Compound; Symmetry; Case; Functional; Result; measured
In2Zn3O6; R3m; -; r²SCAN; atomic volume 12.7 Å3/atom; -
Y2NaPo3; P-3m1; -; r²SCAN+rVV10; theoretical band gap 0.00 eV; -
In5LiTe8; P-42m; -; r²SCAN+rVV10; "mass density 5.44 g cm⁻³; energy relative to the most stable decomposition products 6 meV atom⁻¹; energy of cohesion 3.00 eV per atom"; -
Sn2RuZr5; I4/mcm; -; r²SCAN+rVV10; atomic volume 21.7 Å3/atom; -
NiMoP2; P6_3/mmc; -; PBEsol, quasi-harmonic to first order; "average linear thermal expansion coefficient at 300 K (PBEsol) 7.3 10⁻⁶/K; average linear thermal expansion coefficient from 300 to 1000 K calculated with PBEsol 8.2 10⁻⁶/K; PBEsol Grüneisen parameter γ at 300 K 1.64; (∂P/∂T)_V at 300 K from PBEsol 4.48 MPa/K"; -
TiCaO3; R3c; -; r²SCAN; "mass density 3.98 g cm⁻³; energy of cohesion 6.50 eV per atom"; TiCaO3 (Pnma): density 4.1 g/cm³ (293 K)
ZnCd2Te3; Imm2; -; DD-r²SCANH with spin-orbit coupling; theoretical band gap 1.74 eV; -
AuLuO2; P6_3/mmc; -; r²SCAN; net magnetic moment μ 0.00 μ_B/atom; -
CdPb3I8; R-3m; -; r²SCAN+rVV10; theoretical band gap 2.29 eV; -
Zr2Zn5Se4Cl10; P2; -; HSE06+D3; theoretical band gap 2.92 eV; -
CsLiCd2Bi2; P-3m1; temperature: 300; r²SCAN; undoped Seebeck coefficient at 300 K on which both scattering models agree -48 μV/K; -
AuCsO; I4/mmm; -; r²SCAN+rVV10; atomic volume 26.0 Å3/atom; volume 26.54 Å³/atom (diffraction)
Li8GeO6; C2; -; HSE; atomic volume 9.0 Å3/atom; Li8GeO6 (P63cm): volume 9.37 Å³/atom (diffraction)
PbI2; Fd-3m; -; a fit to the RPA's screening (on r²SCAN's bands); range-separation parameter μ 1.11 Å⁻¹; -
Sm2VO4(PO4); I-4m2; -; r²SCAN; "mass density 5.28 g cm⁻³; energy relative to the most stable decomposition products 6 meV atom⁻¹"; -
AlBaH4Br; R3m; -; r²SCAN; enthalpy of formation -0.70 eV per atom; -
RbTlWO4; C2/c; -; r²SCAN; net magnetic moment μ 0.00 μ_B/atom; -
Zn14As2S17; Cm; -; G0W0 with the Wannier-Mott model (from r²SCAN); energy of the lowest-lying direct excitonic state at the G₀W₀+BSE level 2.27 eV; -
Rb2GeIBr3; Cm; -; HSE; theoretical band gap 1.71 eV; -
Pt3TiSc2; P-3m1; -; GGA-PBEsol; atomic volume 16.8 Å3/atom; -
SrCo2P2; I4/mmm; -; GGA-PBEsol; "mass density 5.59 g cm⁻³; D(EF) 0.67 per eV per atom"; -
Ag2Se; P4/nmm; -; a calculation of effective masses (r²SCAN on HSE06's structure, without spin-orbit coupling); "avg. mh* 0.66 m_e; electron density-of-states effective mass 0.31 m_e; lightest principal electron mass 0.18 m_e; electron effective mass in the heaviest direction 1.07 m_e; vertical energy gap from the conduction band edge to the next band up 0.68 eV; m*_DOS,h 1.12 m_e"; Ag2Se (P212121): hole mass 0.54 m_e, electron mass 0.12 m_e
Al2ZnSiP4; P-42m; -; r²SCAN+rVV10; atomic volume 19.6 Å3/atom; -
Al2Pd2Sr; I4/mmm; -; r²SCAN; enthalpy of formation -0.75 eV per atom; -